1T-PdSe2 (P-3m1), (11-20) surface, 9.4 Å film; r²SCAN+rVV10; work function: 5.04 eV; vs measured: PdSe2 (puckered pentagonal layered, Pbca): work function 4.88 eV (film, 20 layers, Kelvin probe force microscopy)
MgMoO₄ (magnesium molybdate) (C2/c, monoclinic), freestanding sheet, 1-layer; r²SCAN+D3(BJ); ionization energy: 8.43 eV